How well do first-principles methods describe C8H11NO2S (P-1)?

Volume. Calculations give 9 Å³/atom with r2SCAN+rVV10. Measurements give 9.82 Å³/atom (299 K, diffraction).